formula, symmetry, method, mean atomic volume [Å³/atom], observed
B20 MnSi, P213, optB86b-vdW, 11.4, volume = 11.84 Å³/atom (diffraction)
Cu6As4S9, P1, r2SCAN+rVV10, 18.7, volume = 19.20 Å³/atom (diffraction)
monoclinic V3O7, C2/c, r2SCAN+U, 12.2, -
HoAu3Al7, R-3c, PBEsol, 17.6, volume = 17.58 Å³/atom (diffraction)